Simulation summary

At the PBEsol+U level, F_{O} (site 1 of 10) in Ta3VO10 (Pm) (5% F substitution) shows a calculated widest gap near the Fermi level of 0.694 eV and a calculated gap between filled and empty levels of 0.113 eV.

At the HSE06@PBE level, neutral V_{O} (site 4 of 6) in MgZn2O3 (P3m1) (supercell of 36 atoms) shows a calculated widest gap near the Fermi level of 2.557 eV and a calculated gap between filled and empty levels of 2.557 eV. Experiment gives MgZn2O3 (alloy, P63mc) a band gap of 3.99 eV (film, optical transmission).